We ran BLYP on neutral interstitial O (Oᵢ) in tetragonal Cu₄Pd₅ [I4/mmm] (27 atoms/cell) and found that its electronic density of states near the Fermi level (within about 0.4 eV) is 0.896 states/eV per atom.
We ran HSE06 hybrid DFT on orthorhombic IrF₄ [Fdd2] and found that its V/N is 13 Å³ per atom.
When a monoclinic SnGe₂SeTe₂(010) slab [Cm] (t_film = 8.3 Å) is calculated with PET-OMat-S (machine-learned potential), the surface energy is 0.2 J/m².
We ran r2SCAN meta-GGA on orthorhombic Pb₂AcNaSe₃S [Imm2] and found that its V/N is 29 Å³ per atom.
We ran PBEsol+U on Nb substituting for Ti (Nb_Ti) in cubic TiSiO₄ [F-43m] (1 out of 4) and found that its total magnetization of the cell is 1 μ_B and its largest atomic spin magnetic moment is 0.524 μ_B.
We ran MS0 on a neutral Ge-on-Nb antisite in NbPtGe [P-6m2] (36-atom cell, from the pure elements) (remark: doubtful: it includes the strain energy of another functional's geometry) and found that its E_f is 1.5 eV.
When a tetragonal ordered Hf₀.₅Ti₀.₅Ag(110) slab [P4mm] (t_film = 7.1 Å) is calculated with r2SCAN meta-GGA, the surface energy is 1.8 J/m².
When Cd substituting for In (Cd_In) in tetragonal InNbMg₂ [P4/mmm] (1 out of 8) is calculated with r2SCAN meta-GGA, the substitutional energy is 0.5 eV.
We ran HSE06 hybrid DFT on In substituting for Tl in Rb2NaTlF6 [Fm-3m] (1 in 4) and found that its calculated widest band gap in the vicinity of the Fermi level is 5.855 eV and its calculated gap between the highest occupied and lowest unoccupied levels is 5.855 eV.
We ran DFT-LDA on a monoclinic Ag₂SrTe₂(001) slab [C2/c] (t_film = 6.8 Å) and found that its ionization energy is 4.7 eV.
We ran r²SCAN+D3(BJ) on monoclinic Sn₃S₄Se₂ [C2/m] and found that its calculated Eg^dir is 1.359 eV.
We ran HSE03 on monoclinic Mo₃Si₄Ge₂ [C2] (remark: doubtful: it includes the strain energy of another functional's geometry) and found that its mixing enthalpy with respect to P6222 MoSi₂ and P6222 MoGe₂ is 25.59 meV per atom.
When Al substituting for Pt (site 3 of 4) in Fe2Pt9Au [P4/mmm] (1 in 36) is calculated with PBEsol+DMFT, the maximum long-time d-shell magnetic moment in the paramagnetic phase is 2.938 μ_B and the largest instantaneous d-electron local moment is 3.073 μ_B.
In the lab, undoped YInO3 (P63cm) shows a band gap of 3.8 eV (powder, diffuse reflectance edge). We ran DFT-LDA on P substituting for O (site 3 of 4) in YInO3 [P63cm] (1 in 18) (remark: doubtful) and found that its calculated widest band gap in the vicinity of the Fermi level is 0.594 eV.
We ran r²SCAN+rVV10 on orthorhombic SnCuO₃ [Pmma] and found that its net spin moment is 0.2 Bohr magnetons per atom.
When trigonal Nb₃TiC₂As₂ [P3m1] is calculated with PET-MAD-S 1.6 (machine-learned potential), the elastic stiffness c44 is 149.7 GPa, the Poisson's ratio νH in the Hill approximation is 0.238, the polycrystalline longitudinal elastic wave velocity vl is 6.722 km/s, the polycrystalline transverse sound velocity is 3.942 km/s and the θD from the mean sound velocity is 538.7 K.
When orthorhombic Ti₃SiO [Cmcm] is calculated with PBEsol+DMFT, the maximum long-time d-shell magnetic moment in the paramagnetic phase is 0.099 μ_B and the largest instantaneous d-electron local moment is 1.614 μ_B.
We ran r2SCAN meta-GGA on P substituting for Se (P_Se) in tetragonal Sc₅CSe₄ [I4/m] (1 out of 12) and found that its lattice parameter along the a axis is 8.416 angstrom, its lattice constant c is 5.342 angstrom, its mean dopant–neighbour distance over the 6 closest atoms is 2.631 angstrom and its volume change per atom is -0.568 %.
We ran SG4 on monoclinic TaNaBr₆ [C2/m] (remark: doubtful: it includes the strain energy of another functional's geometry) and found that its enthalpy of formation is -1.1 eV/atom.
We ran SevenNet-0 (machine-learned potential) on triclinic ordered Al₀.₅Ga₁.₅SeSTe [P1] and found that its polycrystalline transverse sound velocity is 1.728 km/s and its θD from the mean sound velocity is 186.3 K.
When a neutral Se-site vacancy (V_Se) (site 4 of 5) in trigonal Pt₄SnSe₁₀ [P-3m1] (45 atoms/cell) is calculated with HSE12s, the electronic density of states near the Fermi level (within about 0.4 eV) is 0.150 states/eV per atom.
When orthorhombic PbCo₃Ir₃Mn₃Si₂ [Imm2] is calculated with GGA-PBEsol, the enthalpy of formation is -0.2 eV/atom.
When neutral Ni on the Co site (Ni_Co) (next to 4 B, 3 Co, 5 Fe and 3 Ni) in orthorhombic NiCo₄Fe₃B₄ [Cmm2] (relative to the pure elements, supercell of 36 atoms) is calculated with TM (remark: doubtful: it includes the strain energy of another functional's geometry), the E_f is 0.1 eV.
When tetragonal MoTa [P4/nmm] is calculated with mBEEF, the electronic density of states near the Fermi level (within about 0.4 eV) is 0.679 states/eV per atom.
We ran HSE06 hybrid DFT on a neutral Ca-site vacancy (V_Ca) in rhombohedral ZnPd₃Ca₂ [R-3m] (relative to the pure elements, supercell of 24 atoms) (remark: doubtful: it includes the strain energy of another functional's geometry) and found that its E_f is 1.2 eV.
Measurements on ZrMo2O8 (Pmn21) find a = 5.879, b = 7.329, c = 9.13 Å (295 K, powder X-ray diffraction, on the paper's own axes). Measurements on ZrMo2O8 (monoclinic, C2/c) find a density of 4.771 g/cm³ (powder, X-ray density, X-ray diffraction). We ran r2SCAN meta-GGA on ZrMo2O8 [Pmn21] and found that its lattice parameter along the a axis is 5.915 angstrom, its lattice parameter b is 7.330 angstrom, its lattice constant c is 9.196 angstrom, its D_calc is 3.425 g/cm³, its mean nearest-neighbour (NN) spacing is 1.785 angstrom and its average distance from Zr to its 6 nearest neighbors is 2.083 angstrom.
We ran SCAN on a neutral B-site vacancy (V_B) in cubic Ni₂B [Fm-3m] (24 atoms/cell) and found that its electronic density of states near the Fermi level (within about 0.4 eV) is 0.529 states/eV per atom.
We ran r2SCAN meta-GGA on a (001) film of NbV2Ga2 (about 10 Å thick ({110} on the underlying tetragonal axes), with Ta for the outermost V) (remark: doubtful: the cells may be in different spin or electronic states, so their differences needn't come from the stated change) and found that its electronic density of states near the Fermi level (within about 0.2 eV) is 0.761 states/eV per atom.
We ran GGA-PBEsol on a neutral Au-site vacancy (V_Au) in orthorhombic AuLaS₂ [Pmma] (relative to the pure elements, supercell of 32 atoms) and found that its E_f is 1.1 eV.
When Au substituting for Mg (Au_Mg) (next to 2 Ga, 8 Mg and 2 Zn) in orthorhombic GaZnMg₆ [Fmmm] (1 out of 24) is calculated with optB88-vdW, the electronic density of states near the Fermi level (within about 0.4 eV) is 0.385 states/eV per atom.
When rhombohedral WInTl₂O₃F₃ [R3] is calculated with HSE06 hybrid DFT, the median photon energy hν for optical transitions is 7.391 eV.
When a monoclinic ordered Cd₀.₇₅Hg₀.₂₅S₀.₇₅Se₀.₂₅(010) slab [Cm] (t_film = 4.2 Å) is calculated with HSEsol (remark: doubtful: it includes the strain energy of another functional's geometry), the surface energy is 0.3 J/m².